Task: estimate the GW (G₀W₀@r²SCAN) result for ZnTe (space group F-43m).
Answer: calculated band-gap energy 2.64 eV
In experiments on ZnTe (F-43m), the band gap is 2.39 eV (2 K).

Task: estimate the DFT-r2SCAN result for the 193Ir Mössbauer spectrum of orthorhombic SnIrLa (space group Pnma).
Answer: δ(Ir) relative to metallic Ir 0.51 mm/s

Q: What does r²SCAN+rVV10 give for monoclinic Sc$_{3}$Te$_{4}$ (space group C2/m)?
A: The plasma frequency is 1.42 eV, the v$_{F}$,rms is 2.71 ×10⁵ m/s, the bulk resistivity × electron mean free path is 70.6 ×10⁻¹⁶ Ω m², the minimum plasma energy ħω_p is 0.69 eV, the maximum plasma frequency is 2.19 eV and the product of resistivity and electron mean free path along the most favourable axis is 33.8 ×10⁻¹⁶ Ω m².

Q: What does r²SCAN+rVV10 give for Tl3La2NpSe6 (space group C2/m)?
A: The m$_{e}$* at 6° from a is 0.92 m0, the electron effective mass along the b axis is 1.3 m0 and the m$_{e}$* at 6° from the ab-plane normal is 2.9 m0.

Task: estimate the DFT-r2SCAN result for tetragonal NpSr$_{4}$N$_{5}$ (space group I4).
Answer: average electron effective mass 24.00 m0

Task: estimate the DFT-r2SCAN result for Tb4FeGa12 (space group Im-3m).
Answer: electron occupation of the 5d subshell per terbium atom 2.5, occupied Tb 5d band center relative to the Fermi level -2.79 eV, electron occupation of the 3d subshell per iron atom 6.7, occupied Fe 3d band center relative to the Fermi level -2.72 eV, electron occupation of the 4s subshell per gallium atom 1.1 and occupied Ga 4s band center relative to the Fermi level -6.37 eV

Task: estimate the DFT-r2SCAN result for tetragonal Ga$_{3}$Cu$_{4}$La$_{2}$Ge (space group P$\bar{4}$m2).
Answer: L* 78, redness (a*) 1, yellowness (b*) 4 and chroma C* 4

Task: estimate the DFT-r2SCAN result for tetragonal InCu$_{2}$Pt$_{9}$ (space group P4/mmm).
Answer: absorption cross section per unit volume of a small sphere in water from 400 to 700 nm 15 μm²/μm³ and absorption cross section per unit volume of a small sphere in water from 700 to 1350 nm 2.9 μm²/μm³

Task: estimate the DFT-r2SCAN result for tetragonal AlOs$_{2}$Sc$_{3}$ (space group P4/mmm).
Answer: imaginary part of the dielectric constant due to interband transitions at 0.5 eV 55, imaginary part of the dielectric constant due to interband transitions at 0.75 eV 37, imaginary part of the dielectric constant due to interband transitions at 1 eV 17, imaginary part of the dielectric constant due to interband transitions at 1.25 eV 7.9, imaginary part of the dielectric constant due to interband transitions at 1.5 eV 6.5 and imaginary part of the dielectric constant due to interband transitions at 2 eV 17

Q: What does DFT-r2SCAN give for orthorhombic AlCa$_{3}$N$_{3}$ (space group Cmce)?
A: The electron mass parallel to the c-axis is 0.75 m0, the electron effective mass along the b axis is 1.0 m0 and the electron effective mass along a is 6.3 m0.

Q: What does DFT-r2SCAN give for orthorhombic Al$_{10}$Fe$_{2}$La (space group Cmcm)?
A: The bulk modulus under hydrostatic loading is 84.6 GPa.

Q: What does r²SCAN+rVV10 give for orthorhombic TiCs$_{2}$S$_{3}$ (space group Cmcm)?
A: The atomic volume is 30.6 Å³/atom.